DFT results

At the PET-OMat-S (machine-learned potential) level, BiRuAl2O6 (R3, No. 146) (remark: without LO-TO splitting) shows a highest zone-center phonon frequency of 656 cm⁻¹.

According to PET-MAD-S 1.6 (machine-learned potential), Mo3Ru3P2 (Pm, No. 6) (at a pressure of 6 GPa) has a volume of 14 Å³ per atom.

At the r²SCAN+D3(BJ) level, Zr2TiSSe5 (Cm, No. 8) shows a calculated smallest direct gap of 0.505 eV.

At the DFT (PBE) level, ZrNiSi2 (P4/mmm, No. 123) shows a density of states within about 0.2 eV of the Fermi level of 0.478 states/eV per atom.

At the DFT-LDA level, ordered Mg0.5Cd0.5Te (P4/mmm, No. 123) (-0.5% uniaxial deformation along [001]) shows a density of states within about 0.2 eV of the Fermi level of 0.277 states/eV per atom, a mean Fermi velocity of 4.702 10⁵ m/s, an energy relative to the unstrained cell of 0.156 meV/atom and a uniaxial stress, positive in tension of -0.434 GPa.

According to HSEsol, CaF2 (Fm-3m) (+6.75% shear strain between [001] and [110]) has a calculated band gap of 9.4 eV. When unstrained CaF2 (Fm-3m) is measured, the band gap is 12.0 eV.

At the PET-OMat-S (machine-learned potential) level, Zn6SSe2Te3 (P3m1, No. 156) shows a formation energy of -0.6 eV per atom.

At the MS2 level, Ge2COS (Cc, No. 9) (biaxial ε∥ = -1.5%, (001) plane) shows a mean electron effective mass of 0.36 electron masses.

According to PET-OMAD-S+D3(BJ) (machine-learned potential), NaLaScNbO6 (C2/m, No. 12) (uniaxial [100] strain of +3%, laterally clamped) has an energy relative to the unstrained cell of 8.215 meV/atom and a uniaxial stress, positive in tension of 6.670 GPa.

According to BLYP, FeCo3 (Cmmm, No. 65) (+1.5% uniaxial deformation along [001]) has a density of states within about 0.2 eV of the Fermi level of 1.088 states/eV per atom, a mean Fermi velocity of 2.898 10⁵ m/s, a spin polarisation near the Fermi level of -72.26 %, a largest spin moment on one atom of 2.569 μB, an energy relative to the unstrained cell of 1.348 meV/atom and a uniaxial stress, positive in tension of 2.322 GPa.

According to DFT (PBE), Nd6MnSi2S14 (P3, No. 143) has a formation energy of -1.9 eV per atom.

At the DFT-LDA level, PbSn (R-3m, No. 166) (biaxial ε∥ = -1.5%, (10-10) plane) (remark: without LO-TO splitting) shows a highest zone-center phonon frequency of 100 cm⁻¹.

According to DFT (PBEsol), SnBi (Cmce, No. 64) has a density of states within about 0.2 eV of the Fermi level of 0.557 states/eV per atom.

According to DFT (PBE), SrMnBi2 (I-4m2, No. 119) (+1.5% uniaxial deformation along [110]) has a net magnetic moment of 0.0 μB per atom.

According to r2SCAN meta-GGA, Pr2PdO4 (I4/mmm, No. 139) has a volume of 14 Å³ per atom.

According to DFT (PBEsol), Ru8CuAl7 (I4/mmm, No. 139) (+1.5% biaxial strain parallel to (001), zero out-of-plane strain) has a density of states within about 0.4 eV of the Fermi level of 0.867 states/eV per atom, an energy relative to the unstrained cell of 8.754 meV/atom and a mean in-plane stress, positive in tension of 6.930 GPa.

According to DFT (PBE), Cu6InBi (Pmm2) (-1.5% biaxial strain in the (001) plane) has a longest distance from Cu to its first shell of neighbours of 3.356 Å and a strain normal to the (001) plane of 2.437 %.

According to MACE-MPA-0 (machine-learned potential), CrVO3 (R-3, No. 148) has a volume of 10 Å³ per atom.

At the r²SCAN+rVV10 level, PbSnI4 (R-3m, No. 166) shows a bulk modulus of 14 GPa.

According to DFT (PBEsol), NbZrN2 (P-6m2, No. 187) has a formation energy of -1.6 eV per atom.

According to DFT (PBEsol), AgPF4 (Cmmm, No. 65) has a volume of 15 Å³ per atom.

According to DFT (PBE), a 2D form of WS2 (tungsten disulfide) (biaxial strain ε∥ = -0.75%) has an ionization potential of 5.7 eV.

At the PBE+D3(BJ) level, AlBAs2 (P-6m2) shows a density of 3.481 g/cm³, a mean distance to the nearest neighbour of 2.191 Å, a lattice constant a of 3.795 Å, a lattice constant c of 7.177 Å and a mean distance from the As site to its 3 nearest neighbours of 2.191 Å.

According to DFT (PBE), BaMnSb2 (I4/mmm) (+1% biaxial strain in the (001) plane, other dimensions held) has a mean distance to the nearest neighbour of 3.068 Å, a shortest distance from Sb to its first shell of neighbours of 2.746 Å and a longest distance from Sb to its first shell of neighbours of 3.185 Å.

At the DFT (PBE) level, NiAg3In8 (C2, No. 5) (remark: doubtful: it includes the strain energy of another functional's geometry) shows a formation energy of 0.0 eV per atom.

At the PET-OMat-S (machine-learned potential) level, Ca3Mg3Gd2 (R-3m, No. 166) shows an elastic constant C44 of 8.00 GPa.

According to rev-vdW-DF2, FeS (iron(II) sulfide) (Cmme, No. 67) (lattice fixed to that of FeSe) has a mean distance to the nearest neighbour of 2.181 Å and a mean distance from the S site to its 4 nearest neighbours of 2.181 Å.

At the HSE06@PBE level, SnO2 (tin dioxide) (Fd-3m, No. 227) shows a calculated band gap of 3.5 eV. As measured, SnO2 (tetragonal, P42/mnm) has a band gap of 3.6 eV.

According to PET-OMAD-S (machine-learned potential), ordered In0.5Ga0.5Sb (P3m1, No. 156) (+1.5% uniaxial deformation along [1-100]) (remark: without LO-TO splitting) has a highest zone-center phonon frequency of 194 cm⁻¹.

According to rev-vdW-DF2, ordered Ge0.5Sn0.5O (P4/nmm, No. 129) has a density of 5.749 g/cm³, a mean distance to the nearest neighbour of 2.143 Å, a lattice constant a of 3.730 Å, a lattice constant c of 9.275 Å and a mean distance from the Ge site to its 4 nearest neighbours of 2.118 Å.

According to PBE+D3(BJ), TaW3S6Te2 (P3m1, No. 156) (+1.5% uniaxial deformation along [1-100]) has a volume of 19 Å³ per atom.

According to PET-MAD-S 1.6 (machine-learned potential), ScInN2 (C2/m) has a bulk modulus of 194 GPa.